{"formula": "D023 HfAl3", "sg": "I4/mmm", "case": "+2% uniaxial strain along [001]", "observed": "unstrained HfAl3 (I4/mmm): a = 3.988, c = 17.157 Å (diffraction); unstrained HfAl3 (I4/mmm): density = 6.31 g/cm³ (X-ray)", "xc": "DFT (PBEsol)", "unit-cell parameter a [Å]": 3.953, "cell parameter along the c axis [Å]": 17.40, "crystal density [g/cc]": 6.336, "mean nearest-neighbour distance [Å]": 2.796, "smallest first-neighbour distance of hafnium [Å]": 2.796, "distance from Hf to its farthest first-shell neighbor [Å]": 3.005}
{"formula": "trigonal barium metaantimonate (BaSb2O6)", "sg": "P-31m", "xc": "DFT (r2SCAN)", "calculated energy band gap [eV]": 3.73}
{"formula": "orthorhombic ordered PbZr0.5Ti0.5O3", "sg": "Pmm2", "case": "+1% biaxial strain in the (001) plane, other dimensions held", "xc": "DFT (r2SCAN)", "remark": "without LO-TO splitting", "highest Γ-point phonon frequency [cm^-1]": 722}
{"formula": "Sn2SSe3", "sg": "P-6m2", "xc": "PBE+D3(BJ)", "E_f [eV atom⁻¹]": -0.19}
{"formula": "orthorhombic Cr6BC3", "sg": "Amm2", "xc": "DFT (PBE)", "largest local spin magnetic moment μ_spin [μB]": 0.000}
{"formula": "rhombohedral Zn6Bi3As", "sg": "R-3m", "xc": "DFT (r2SCAN)", "volume [Å³ per atom]": 25.2}
{"formula": "rhombohedral YLuSe2F2", "sg": "R-3m", "case": "+0.8% biaxial strain in the (0001) plane", "xc": "DFT (PBE)", "minimum optical phonon frequency ω_min at the Γ point (imaginary modes negative) [cm^-1]": 40.19, "orientationally averaged electronic relative permittivity ε_r,∞": 5.513}
{"formula": "monoclinic TaIrO4", "sg": "P2_1/c", "case": "at 10 GPa", "xc": "DFT (r2SCAN)", "unit-cell parameter a [Å]": 4.944, "unit-cell parameter b [Å]": 4.907, "cell parameter along the c axis [Å]": 4.921, "crystal density [g/cc]": 12.16, "mean nearest-neighbour distance [Å]": 1.994, "smallest first-neighbour distance of tantalum [Å]": 1.977}
{"formula": "Al8P3NAs4", "sg": "R3m", "xc": "MACE-MPA-0 (machine-learned potential)", "E_f [eV atom⁻¹]": -0.54}
{"formula": "rhombohedral BiRuO3", "sg": "R3c", "xc": "DFT (PBEsol)", "unit-cell parameter a [Å]": 5.735, "cell parameter along the c axis [Å]": 12.41, "crystal density [g/cc]": 10.09, "mean nearest-neighbour distance [Å]": 2.098, "smallest first-neighbour distance of oxygen [Å]": 2.034, "distance from O to its farthest first-shell neighbor [Å]": 2.053}
{"formula": "orthorhombic HfWO5", "sg": "Pmn2_1", "xc": "HSE06@PBE", "calculated energy band gap [eV]": 2.46}
{"formula": "rhombohedral dibismuth tritelluride (Bi2Te3)", "sg": "R-3m", "observed": "highest zone-centre phonon = 134 cm⁻¹ (single crystal, 298 K, A1g Raman mode, bulk, Raman spectroscopy)", "xc": "MACE-MPA-0+D3(BJ) (machine-learned potential)", "remark": "without LO-TO splitting", "highest Γ-point phonon frequency [cm^-1]": 156}
{"formula": "VSnSe4", "case": "2D sheet", "xc": "PW91", "total magnetic moment per atom [μB per atom]": 0.16}
{"formula": "tetragonal LaYAl2O6", "sg": "I-42m", "case": "-0.5% biaxial strain in the (001) plane", "xc": "DFT (r2SCAN)", "strain component in the direction normal to (001) [%]": 0.372}
{"formula": "orthorhombic Hf3CN2", "sg": "Immm", "xc": "PET-OMat-S (machine-learned potential)", "E_f [eV atom⁻¹]": -1.59}
{"formula": "zincblende aluminum monophosphide", "sg": "F-43m", "case": "-1.6% biaxial strain in the (001) plane", "xc": "PBEsol+D3(BJ)", "volume [Å³ per atom]": 19.7}
{"formula": "monoclinic Sc5Al2Sb7", "sg": "C2/m", "xc": "SevenNet-l3i5 (machine-learned potential)", "shear modulus (VRH average) [GPa]": 17.10, "Hill-averaged Young's modulus [GPa]": 46.39, "ν (Hill average)": 0.357, "polycrystalline P-wave velocity [km s⁻¹]": 3.805, "polycrystalline shear wave velocity [km s⁻¹]": 1.796, "Debye temperature from elastic constants [K]": 205.0}
{"formula": "zinc-blende SiGe", "sg": "F-43m", "xc": "DFT (PBEsol)", "E_f [eV atom⁻¹]": 0.02}
{"formula": "rhombohedral LaY4N5", "sg": "R-3m", "xc": "PET-MAD-S 1.6 (machine-learned potential)", "single-crystal elastic constant C44 [GPa]": 109.3}
{"formula": "tetragonal ordered InP0.5Sb0.5", "sg": "P-4m2", "xc": "DFT (PBEsol)", "remark": "doubtful", "shear modulus (VRH average) [GPa]": 22.65, "Hill-averaged Young's modulus [GPa]": 59.38, "single-crystal elastic constant C11 [GPa]": 83.73, "single-crystal elastic constant C12 [GPa]": 31.82, "single-crystal elastic constant C13 [GPa]": 40.90, "single-crystal elastic constant C33 [GPa]": 75.73}
{"formula": "cubic ordered Sc0.25In0.75N", "sg": "Pm-3m", "xc": "DFT (PBEsol)", "minimum optical phonon frequency ω_min at the Γ point (imaginary modes negative) [cm^-1]": 118.2}
{"formula": "Ba2TiSnO6", "sg": "P4/mmm", "xc": "PBE+U", "calculated energy band gap [eV]": 1.46}
{"formula": "ScBiO2Te", "sg": "I4mm", "case": "-3% biaxial strain in the (110) plane", "xc": "DFT (PBEsol)", "unit-cell parameter a [Å]": 3.792, "cell parameter along the c axis [Å]": 11.89, "crystal density [g/cc]": 8.043, "mean nearest-neighbour distance [Å]": 2.359, "smallest first-neighbour distance of bismuth [Å]": 2.299, "distance from Bi to its farthest first-shell neighbor [Å]": 2.299}
{"formula": "monoclinic ZrSi2O6", "sg": "C2/c", "xc": "DFT (PBE)", "crystal density [g/cc]": 3.389, "mean nearest-neighbour distance [Å]": 1.676, "unit-cell parameter a [Å]": 10.02, "unit-cell parameter b [Å]": 9.277, "cell parameter along the c axis [Å]": 5.432, "conventional unit cell angle β [°]": 109.2}